Task: estimate the PET-OMat-S (machine-learned potential) result for Re3B (space group Cmcm) (+1% uniaxial strain parallel to [100]).
Answer: cell volume per atom 12.6 Å3/atom
As measured, unstrained Re3B (Cmcm) has a volume of 12.21 Å³/atom (diffraction).

Task: estimate the DFT-PBEsol result for a freestanding sheet of HfSSe.
Answer: electron affinity 5.06 eV

Task: estimate the DFT-PBEsol result for CsO3Cl (space group P21/m).
Answer: computed E_gap 5.50 eV

Task: estimate the DFT-PBEsol result for tetragonal Mo2N (under biaxial strain of +3.6% in the (001) plane).
Answer: DOS within ~0.2 eV of EF 0.666 states/eV per atom, strain-induced change in total energy 46.12 meV per atom and average in-plane stress (tensile positive) 16.49 GPa

Q: What does revTPSS give for zinc-blende CuCl (space group F-43m)?
A: The cell volume per atom is 19.2 Å3/atom.
When CuCl (F-43m) is measured, the volume is 19.90 Å³/atom (diffraction).

Task: estimate the DFT-PBEsol result for Sn2GePb2 (space group Imm2).
Answer: cell volume per atom 34.9 Å3/atom

Q: What does DFT-PBEsol give for Zr5HfCN5 (space group P3m1)?
A: The cell volume per atom is 11.9 Å3/atom.

Task: estimate the AM05 result for CoFe (space group Cmmm).
Answer: DOS within ~0.2 eV of EF 0.961 states/eV per atom, ⟨vF⟩ 3.316 10⁵ m/s, spin polarization around the Fermi energy -67.22 % and maximum local spin moment 2.554 μB
Experimentally, Fe0.5Co0.5 (B2, Pm-3m) has an ordered moment of 3 μB (for Fe, ordered alloy, approximate value, polarised neutron diffraction).

Task: estimate the DFT-PBEsol result for FeCo2Ni4 (space group R-3m).
Answer: formation enthalpy 0.01 eV atom⁻¹

Q: What does DFT-r2SCAN give for ZnMn2Ti2O8 (space group Cmce)?
A: The maximum local spin moment is 3.730 μB.

Q: What does DFT-PBEsol give for AlCu (space group Pmmn) (+1.2% biaxial strain in the (010) plane)?
A: The DOS within ~0.2 eV of EF is 0.270 states/eV per atom and the ⟨vF⟩ is 8.284 10⁵ m/s.

Task: estimate the HSE06@PBE result for InGa2AlS6 (space group R3).
Answer: computed minimum direct energy gap 1.712 eV

Task: estimate the DFT-PBEsol result for HfZrO4 (space group Pc) (under biaxial strain of +2% in the (100) plane).
Answer: computed E_gap 3.63 eV

Task: estimate the DFT-PBEsol result for Sn (space group Imma).
Answer: DOS within ~0.4 eV of EF 0.480 states/eV per atom

Q: What does DFT-PBE give for Ho7Ni4In13 (space group P4/m)?
A: The cell volume per atom is 23.2 Å3/atom.

Task: estimate the DFT-PBEsol result for Ag4PdNiSn2 (space group Pm) (under biaxial strain of -2% in the (001) plane).
Answer: distance from Sn to its farthest first-shell neighbor 3.158 angstrom and relative change in the (001) interplanar spacing 3.194 %